DFT results

WRu2Cu [Pmmm]
functional: PET-MAD-S 1.6 (machine-learned potential)
remark: without LO-TO splitting
highest zone-center phonon: 231 cm⁻¹

Y2BiO2 [I4/mmm]
functional: PET-OMat-S (machine-learned potential)
remark: without LO-TO splitting
highest zone-center phonon: 520 cm⁻¹

rhombohedral H4 Te1 Y2 [R$\bar{3}$m]
functional: PBEsol
remark: without LO-TO splitting
highest zone-center phonon: 1150 cm⁻¹

tetragonal calcium manganese rhodium phosphide (CaMnRhP$_{2}$) [I$\bar{4}$m2]
functional: r2SCAN
remark: without LO-TO splitting
highest zone-center phonon: 391 cm⁻¹

monoclinic Ge1 Li2 S2 Se2 Sr1 [C2]
functional: PET-OMat-S (machine-learned potential)
remark: without LO-TO splitting
highest zone-center phonon: 370 cm⁻¹

LiTaF6 [C2/m], on the lattice of LiVF6
functional: PBEsol
remark: without LO-TO splitting
highest zone-center phonon: 707 cm⁻¹

trigonal zirconium titanium vanadium sulfide (ZrTiVS$_{6}$) [P3m1]
functional: r²SCAN+D3(BJ)
remark: without LO-TO splitting
highest zone-center phonon: 391 cm⁻¹

cubic Sc-Ta-Al compound ScTaAl$_{4}$ [F$\bar{4}$3m]
functional: PET-MAD-S 1.6 (machine-learned potential)
remark: without LO-TO splitting
highest zone-center phonon: 540 cm⁻¹

tetragonal Au-Al compound Au$_{4}$Al$_{3}$ [I4/mmm], +3.6% shear strain between [110] and [001]
functional: SevenNet-0 (machine-learned potential)
remark: without LO-TO splitting
highest zone-center phonon: 307 cm⁻¹

RbWF6 [R-3]
functional: HSE06
remark: without LO-TO splitting
highest zone-center phonon: 702 cm⁻¹

rhombohedral Cd2 Mg4 S5 Se1 [R3m]
functional: PBE0
remark: without LO-TO splitting
highest zone-center phonon: 397 cm⁻¹

rhombohedral Ag-Cu compound Ag$_{2}$Cu$_{3}$ [R$\bar{3}$m]
functional: PBEsol
remark: without LO-TO splitting
highest zone-center phonon: 301 cm⁻¹

cubic Laves phase TaCr$_{2}$
functional: optB88-vdW
remark: without LO-TO splitting
highest zone-center phonon: 407 cm⁻¹

ilmenite-type MgGeO3 [R-3]
functional: rev-vdW-DF2
remark: without LO-TO splitting
highest zone-center phonon: 683 cm⁻¹
experiment: highest zone-centre phonon = 719 cm⁻¹ (powder, 293 K, Raman spectroscopy)

tetragonal ordered In$_{0.5}$Ga$_{0.5}$Sb$_{0.5}$P$_{0.5}$ [P4/nmm]
functional: r2SCAN
remark: without LO-TO splitting
highest zone-center phonon: 264 cm⁻¹

gamma-InSe, -3% uniaxial strain along [1-100]
functional: CHGNet 0.3.0+D3(BJ) (machine-learned potential)
remark: without LO-TO splitting
highest zone-center phonon: 167 cm⁻¹
experiment: unstrained InSe (gamma (layered), R3m): highest zone-centre phonon = 227 cm⁻¹ (Raman)

rhombohedral ordered Cd$_{0.6}$Mg$_{0.4}$S$_{0.8}$Te$_{0.2}$ [R3m]
functional: PET-OMat-S+D3(BJ) (machine-learned potential)
remark: without LO-TO splitting
highest zone-center phonon: 380 cm⁻¹

Ga4AlN4Sb [R3m]
functional: r2SCAN
remark: without LO-TO splitting
highest zone-center phonon: 725 cm⁻¹

orthorhombic zirconium nitride (Zr$_{4}$N) [Cmmm]
functional: PET-OMat-S (machine-learned potential)
remark: without LO-TO splitting
highest zone-center phonon: 493 cm⁻¹

cubic strontium gallium hydride (SrGaH$_{5}$) [F$\bar{4}$3m]
functional: HSE06
remark: without LO-TO splitting
highest zone-center phonon: 1881 cm⁻¹

Na6OSe2 [P-3m1]
functional: PBEsol
remark: without LO-TO splitting
highest zone-center phonon: 386 cm⁻¹

rhombohedral Ba-Rh-Al compound BaRhAl$_{2}$ [R$\bar{3}$m]
functional: PBEsol
remark: without LO-TO splitting
highest zone-center phonon: 357 cm⁻¹

monoclinic ordered ZnGa$_{0.5}$Al$_{0.5}$ [C2/m], at 8 GPa
functional: HISS
remark: without LO-TO splitting
highest zone-center phonon: 299 cm⁻¹

rhombohedral strontium indium lead chloride (SrIn$_{2}$PbCl$_{6}$) [R3]
functional: HSE06
remark: without LO-TO splitting
highest zone-center phonon: 230 cm⁻¹